First-principles data

optB86b-vdW gives MnP-type NiSi an incompressibility of 171 GPa. In experiments on it, the bulk modulus is 165 GPa (powder, 300 K, synchrotron X-ray diffraction in a diamond anvil cell). rVV10 predicts that chalcopyrite AgAlSe2 (space group I-42d) has a mean atomic volume of 25.6 Å³ per atom. As measured, it has a volume of 23.83 Å³/atom (diffraction). r²SCANh gives rutile MgF2 (space group P42/mnm) an orientation-averaged shear modulus G of 55.8 GPa, a polycrystalline elastic modulus E of 143 GPa, an isotropic transverse contraction ratio of 0.278, a C11 of 146 GPa, a C12 of 97.8 GPa and a C13 of 66.6 GPa. Experimentally, it has a shear modulus of 54.66 GPa (tetragonal), a Young's modulus of 137 GPa, a Poisson's ratio of 0.27, a C11 of 137 GPa (tetragonal, single crystal, 298 K), a C12 of 90.03 GPa (single crystal, 300 K) and a C13 of 64.17 GPa (single crystal, 300 K). r2SCAN predicts that PtLa (space group Cmcm, #63) has a formation energy of -1.28 eV atom⁻¹. When it is measured, the formation enthalpy is -199 kJ/mol (298 K, high temperature calorimetry). PBE predicts that CdCl2-type CoCl₂ (space group R3̄m, #166) has a net spin moment of 1.00 Bohr magnetons per atom. LAK gives CaB3O3(OH)5·4H2O (space group P21/c) a C33 of 54.1 GPa, a C44 of 21.6 GPa and a C66 of 13.9 GPa. PBE0 predicts that YbKSiS₄ (space group P2₁, #4) (at the r²SCAN equilibrium geometry) has a calculated band-gap energy of 2.81 eV. Experimentally, YbKSiS4 (monoclinic) has a band gap of 2.34 eV (single crystal). r²SCAN+rVV10, corrected for spin-orbit coupling gives ZrI₃ (space group Pmmn, #59) a formation energy of -1.09 eV atom⁻¹. As measured, ZrI3 (phase not stated) has a formation enthalpy of -397.48 kJ/mol (298 K). revPBE predicts that CrF3 (space group R-3c) has a calculated band-gap energy of 1.71 eV. LAK predicts that α-BeH₂ has a C33 of 91.0 GPa, a C44 of 32.8 GPa and a C66 of 23.2 GPa. optB88-vdW gives cubic EuF₂ a net spin moment of 2.33 Bohr magnetons per atom. revPBE gives Ag2GeS3 (space group Cmc21) a mean atomic volume of 23.8 Å³ per atom. Experiment gives it a volume of 22.06 Å³/atom (diffraction). vdW-DF-cx predicts that pyrite CoS₂ has a spin moment of cobalt of 0.81 μB. As measured, it has an ordered moment of 0.9 μB (pyrite type, for Co, neutron diffraction and NMR). OFR2 gives defect chalcopyrite Ga₂ZnS₄ (space group I4̄, #82) a mean atomic volume of 20.5 Å³ per atom. AM05 predicts that skutterudite IrAs₃ has an orientation-averaged shear modulus G of 91.0 GPa, a polycrystalline elastic modulus E of 226 GPa, an isotropic transverse contraction ratio of 0.239, a C11 of 277 GPa, a C12 of 77.5 GPa and a C13 of 77.5 GPa. PBE0 gives CuAu-type IrNb a formation energy of -0.67 eV atom⁻¹.